Formula, Symmetry, Case, Theory, Remark, Result, lab value
CsH2I, "Pmmn, orthorhombic", (001) in-plane biaxial strain of +1.6%, DFT (PBEsol), without LO-TO splitting, maximum zone-center phonon frequency (no LO-TO splitting) 4067 cm^-1, -
In3Ag4Au, "P-6m2, hexagonal", -, DFT (r2SCAN), -, volume 20.3 A^3/atom, -
VMoPt4, Pmmm, on the lattice of NbMoPt4, DFT (PBEsol), -, lowest ω_opt(Γ) (< 0 if imaginary) 68.50 cm^-1, -
Pb3Ge3S2Se2Te2, "Cm, monoclinic", same cell size and shape as Sn3Ge3S2Se2Te2, hybrid DFT (HSE06), doubtful: it relaxed to a cell whose proportions differ from the given one's by over 8%, calculated bandgap 0.93 eV, -
Ga3AlCo4Y2, "Amm2, orthorhombic", same cell size and shape as Y2Rh4AlGa3, hybrid DFT (HSE06), -, D(E) averaged from about 0.2 eV below to about 0.2 eV above EF 0.361 states/eV per atom, -
AlScN2, "R-3m, rhombohedral", -, r2SCAN-L, -, volume 9.8 A^3/atom, -
KIO3, "R3c, rhombohedral", -, hybrid DFT (HSE06), -, calculated bandgap 4.08 eV, "KIO3 (P1): optical gap = 4.02 eV (single crystal, 298 K, optical absorption edge)"
K2MoCl4Br2, I4/mmm, -, DFT (r2SCAN), -, volume 28.8 A^3/atom, -
TiPd3, I4/mmm, -, DFT (r2SCAN), -, "D(E) averaged from about 0.2 eV below to about 0.2 eV above EF 0.463 states/eV per atom; Fermi velocity averaged over the Fermi surface 3.884 10⁵ m/s; directionally averaged bare plasma frequency 3.993 eV; ħω_p,ab 3.764 eV; c-axis Drude plasma frequency 4.415 eV; ⟨ρλ⟩ (orientational average) 16.09 10⁻¹⁶ Ω m²", -
Na2KPOS3, "Cm, monoclinic", under an applied pressure of 1 GPa, DFT (r2SCAN), -, largest P–ligand distance in the first coordination shell 1.531 Å; volume strain εV -3.826 %, -
VW2NbSi8, P4/mmm, -, vdW-DF, -, volume 14.3 A^3/atom, -
Al2BeSiN4, "I-42m, tetragonal", -, DFT (PBEsol), without LO-TO splitting, maximum zone-center phonon frequency (no LO-TO splitting) 800 cm^-1, -
H5NCl2, "Imm2, orthorhombic", under an applied pressure of 4 GPa, HSE06+D3, -, volume 11.7 A^3/atom, -
ZnCd2Se3, "I-4m2, tetragonal", under an applied pressure of 6 GPa, DFT (r2SCAN), -, calculated smallest direct gap 1.415 eV, "ZnCd2Se3 (alloy, P63mc) at ambient pressure: band gap = 1.99 eV (295 K, photoluminescence)"
Pd4Se, "P-421c, tetragonal", +3.6% strain applied along the [001] axis, hybrid DFT (HSE06), without LO-TO splitting, maximum zone-center phonon frequency (no LO-TO splitting) 229 cm^-1, -
NiCaF6, "R-3, rhombohedral", -, OFR2, -, volume 12.4 A^3/atom, -
LuNaO2, "P63/mmc, hexagonal", -, DD-PBE0+SOC, -, calculated smallest direct gap 6.397 eV, -
GaIn2AsP2, "Imm2, orthorhombic", -, DFT (PBEsol), -, lowest ω_opt(Γ) (< 0 if imaginary) 65.59 cm^-1; isotropic average of the lattice thermal conductivity tensor at 300 K 26.12 W m-1 K-1; direction-averaged lattice contribution to the thermal conductivity at 300 K with every element isotopically pure 26.32 W m-1 K-1, -
SnAlAgTe4, "I-4, tetragonal", -, DSH, -, calculated bandgap 1.48 eV, -
Rh3Ti, "Pm-3m, cubic", +3% strain applied along the [111] axis, BLYP, -, volume 15.2 A^3/atom, unstrained Rh3Ti (Pm-3m): volume = 13.96 Å³/atom (diffraction)
CdTe, -, -0.5% strain applied along the [111] axis, PBEsol on HSE06 bands + SOC, -, "direction-averaged μe at 300 K 1207 cm²/Vs; electron mobility μe in the loading direction at T = 300 K 1205 cm²/Vs; mean electron mobility transverse to the applied stress at 300 K 1209 cm²/Vs; μh (300 K, directional average) 93.46 cm²/Vs; hole mobility along the stress direction at 300 K 113.5 cm²/Vs; mean hole mobility transverse to the applied stress at 300 K 83.42 cm²/Vs", "unstrained CdTe (zinc blende, F-43m): electron mobility = 1000 cm²/(V s) (approximate), hole mobility = 100 cm²/(V s) (approximate)"
AlGa3P2Sb2, "P3m1, trigonal", -2% strain applied along the [11-20] axis, optPBE-vdW, -, D(E) averaged from about 0.2 eV below to about 0.2 eV above EF 0.054 states/eV per atom; strain energy per atom 2.849 meV per atom; uniaxial stress σ (positive in tension) -1.762 GPa, -
VRb2Cl3F, "Immm, orthorhombic", +2.4% strain applied along the [001] axis, DFT (r2SCAN), not the ground state, net magnetic moment μ 0.43 μB per atom, -
AcMgSiBr, "R-3m, rhombohedral", -, r2SCAN+D3(BJ), -, ρ 4.896 g cm⁻³; ⟨dNN⟩ 2.956 Å; cell length a 4.533 Å; c lattice constant 41.09 Å; mean distance d_avg of the 7 nearest atoms from the Si site 2.918 Å, -
B3 MgTe, -, -, DD-RSH-CAM, -, calculated bandgap 3.60 eV, "band gap = 3.4 eV (zincblende, direct, low temperature)"
LuVO4, Cmcm, -, DFT (PBEsol), -, static εr 12.2, -
HgLi2SiS3Se, "Cm, monoclinic", -, MACE-MPA-0 (machine-learned potential), -, ΔEf -0.81 eV per atom, -
NiMnPt2Co4Cu4, "I4/mmm, tetragonal", -, DFT (PBEsol), -, ΔEf 0.08 eV per atom, -
rock-salt AlN, -, (001) in-plane biaxial strain of -3.6%, MEAM (force field), -, strain energy per atom 43.48 meV per atom; mean in-plane stress σ∥ (positive = tensile) -24.80 GPa, -
Al3In2P4Sb, "Cm, monoclinic", -, DFT (PBEsol), -, isotropic shear modulus μ (Hill approximation) 35.84 GPa; aggregate Young's modulus Y (VRH) 91.99 GPa; νH 0.283; empirically estimated Vickers hardness 5.411 GPa; isotropic aggregate VP 5.524 km/s, -
Sn2ZrTiP2, "P4mm, tetragonal", -, r2SCAN+D3(BJ)-ATM, -, volume 19.7 A^3/atom, -
HgCd2Zn3Te6, "P3m1, trigonal", -, hybrid DFT (HSE06), -, calculated smallest direct gap 1.173 eV, -